{"compound": "RuCo3Si4", "space_group": "R3", "method": "DFT-LDA", "atomic volume [Å3/atom]": 11}
{"compound": "tetragonal Na2SrGeI6", "space_group": "#123", "system": "pressure: 1.5 GPa", "method": "PET-OMat-S (machine-learned potential)", "atomic volume [Å3/atom]": 44}
{"compound": "monoclinic ordered Ga0.75Al0.25Sb", "space_group": "#8", "method": "PBEsol+D3(BJ)", "atomic volume [Å3/atom]": 28}
{"compound": "orthorhombic GeSiCSn", "space_group": "#25", "method": "GGA-PBE", "atomic volume [Å3/atom]": 18}
{"compound": "monoclinic HfTaNbSi6", "space_group": "#3", "method": "MACE-MPA-0 (machine-learned potential)", "atomic volume [Å3/atom]": 15}
{"compound": "tetragonal Li2PbTa2O7", "space_group": "#139", "method": "MACE-MPA-0 (machine-learned potential)", "atomic volume [Å3/atom]": 12}
{"compound": "B20 cobalt monosilicide", "method": "DFT-LDA", "atomic volume [Å3/atom]": 10}
{"compound": "hexagonal ordered Sn0.5Ge0.5", "space_group": "#186", "method": "GGA-PBEsol", "atomic volume [Å3/atom]": 28}
{"compound": "cubic Be3Mn", "space_group": "#221", "method": "PET-OMat-S (machine-learned potential)", "atomic volume [Å3/atom]": 9}
{"compound": "rhombohedral manganese(III) sulfide", "space_group": "#167", "method": "GGA-PBEsol", "atomic volume [Å3/atom]": 14}
{"compound": "wurtzite InP", "space_group": "P63mc", "method": "GFN1-xTB (tight binding)", "atomic volume [Å3/atom]": 27, "experiment": "InP (F-43m): volume = 25.27 Å³/atom (diffraction)"}
{"compound": "tetragonal MnFe2Pd4Ni5", "space_group": "#99", "method": "GGA-PBEsol", "atomic volume [Å3/atom]": 12}
{"compound": "rhombohedral ordered AlP0.5As0.5", "space_group": "#160", "system": "under biaxial strain of -3.6% in the (11-20) plane", "method": "PBE+D4", "atomic volume [Å3/atom]": 21}
{"compound": "monoclinic NaZnO4", "space_group": "#10", "system": "uniaxial [010] strain of +0.75%", "method": "DFT-LDA", "atomic volume [Å3/atom]": 10}
{"compound": "monoclinic NaLaScNbO6", "space_group": "#12", "system": "uniaxial [100] strain of +3%", "method": "PET-OMAD-S+D3(BJ) (machine-learned potential)", "atomic volume [Å3/atom]": 13}
{"compound": "rhombohedral BFO", "system": "uniaxial [0001] strain of +1.6%", "method": "PET-OMat-S (machine-learned potential)", "remark": "not the ground state", "atomic volume [Å3/atom]": 13, "experiment": "unstrained BiFeO3 (R3c): volume = 12.48 Å³/atom (diffraction)"}
{"compound": "monoclinic ordered Hf0.5Zr0.5O2", "space_group": "#14", "method": "SevenNet-0 (machine-learned potential)", "atomic volume [Å3/atom]": 13}
{"compound": "monoclinic ordered TiGe0.5Si1.5", "space_group": "#5", "method": "PET-OMat-S (machine-learned potential)", "atomic volume [Å3/atom]": 15}
{"compound": "tetragonal YRu2P2", "space_group": "#139", "method": "GGA-PBEsol", "atomic volume [Å3/atom]": 15}
{"compound": "PbMgSSe", "space_group": "P4/mmm", "method": "PET-OMat-S (machine-learned potential)", "atomic volume [Å3/atom]": 25}
{"compound": "tetragonal NbPtAl2", "space_group": "#119", "method": "GGA-PBEsol", "atomic volume [Å3/atom]": 15}
{"compound": "trigonal ordered TiS1.5Te0.5", "space_group": "#156", "system": "under biaxial strain of +2% in the (0001) plane", "method": "PBE+D3(BJ)", "atomic volume [Å3/atom]": 21}
{"compound": "hexagonal MoNbN2", "space_group": "#187", "method": "GGA-PBE", "atomic volume [Å3/atom]": 10}
{"compound": "orthorhombic B6N5As", "space_group": "#38", "method": "PBE+D3(BJ)", "atomic volume [Å3/atom]": 10}
{"compound": "hexagonal cobalt monoxide", "space_group": "#194", "method": "GGA-PBE", "atomic volume [Å3/atom]": 9, "experiment": "CoO (Fm-3m): volume = 9.68 Å³/atom (diffraction)"}
{"compound": "Ni8GeSi7", "space_group": "Cm", "system": "+1.6% biaxial strain in the (001) plane", "method": "PET-OMAD-S (machine-learned potential)", "atomic volume [Å3/atom]": 12}
{"compound": "trigonal AuCu5Sn6", "space_group": "#164", "system": "pressure: 8 GPa", "method": "SevenNet-l3i5 (machine-learned potential)", "atomic volume [Å3/atom]": 18}
{"compound": "InAlSe2Te", "space_group": "Cm", "system": "+0.75% uniaxial strain along [100]", "method": "PBE+D3(BJ)", "atomic volume [Å3/atom]": 26}
{"compound": "trigonal TaSiCSn", "space_group": "#156", "method": "GGA-PBEsol", "atomic volume [Å3/atom]": 16}
{"compound": "rhombohedral ordered Hg0.2Zn0.8S", "space_group": "#160", "method": "Stillinger-Weber (force field)", "atomic volume [Å3/atom]": 21}
{"compound": "beta-brass (CuZn)", "space_group": "Pm-3m", "method": "GGA-PBEsol", "atomic volume [Å3/atom]": 12, "experiment": "volume = 12.77 Å³/atom (diffraction)"}
{"compound": "tetragonal ordered HfSn0.5Si0.5O4", "space_group": "#119", "system": "uniaxial [110] strain of -1.2%", "method": "PET-OMAD-S (machine-learned potential)", "atomic volume [Å3/atom]": 12}